Computed values

crystal & symmetry & theory & remark & result & experiment \\
\hline
trigonal ZrLi2F6 & - & HSE06 & - & volume 11.2 Å³ per atom & volume 11.09 Å³/atom (diffraction) \\
Ag3PS4 & Cm & r2SCAN & - & density 4.67 g/cm³; energy above competing phases 10 meV/atom; cohesive energy 3.23 eV/atom & - \\
Sn6HgCa & Fm-3m & r2SCAN & - & volume 26.9 Å³ per atom & - \\
HgLiS & I4/mmm & r²SCAN, of the electrons alone & - & refractive index 1.990 & - \\
Bi3SrBa3K & P6_322 & HSE06 & - & calculated band gap 0.00 eV & - \\
PdPb2 & Fm-3m & PBEsol & - & volume 24.9 Å³ per atom & PdPb2 (I4/mcm): volume 22.95 Å³/atom (diffraction) \\
Pb2CdTeO6 & R-3 & r2SCAN & - & electronic permittivity 5.25; lowest optical vibration at Γ 67 cm⁻¹; highest vibration at Γ, with the longitudinal shift 701 cm⁻¹ & - \\
ThTe4 & P4/nmm & r²SCAN, for the best-conducting or the mean polarisation & - & energy of the lowest plasmon for the best-conducting or the mean polarisation 16.57 eV & - \\
Ga2SrP2 & P6_3/mmc & HSE06 & - & calculated band gap 0.61 eV & - \\
Ag3ICl4 & C2/m & r²SCAN+D4 & - & volume 24.0 Å³ per atom & - \\
Sr2Se2S & I4_1md & r²SCAN+rVV10 & - & calculated band gap 0.61 eV & - \\
Na3SbS3 & R3c & r²SCAN+rVV10 & - & density 3.00 g/cm³; cohesive energy 3.25 eV/atom & - \\
Al2Ba2CsH11 & I4/mmm & r2SCAN & - & net magnetic moment 0.00 μB per atom & - \\
CdGe2S4 & I-4 & DD-RSH-CAM with spin-orbit coupling & - & calculated excess of the least direct gap over the band gap by DD-RSH-CAM 0.46 eV & - \\
Sn4IrLi & I4/mcm & r2SCAN & - & density 8.96 g/cm³; energy above competing phases -23 meV/atom; cohesive energy 3.91 eV/atom; states at Fermi level 0.20 per eV per atom & - \\
PbO & P2_1/m & r²SCAN+rVV10 & without LO-TO splitting & highest zone-center phonon frequency 456 cm⁻¹ & - \\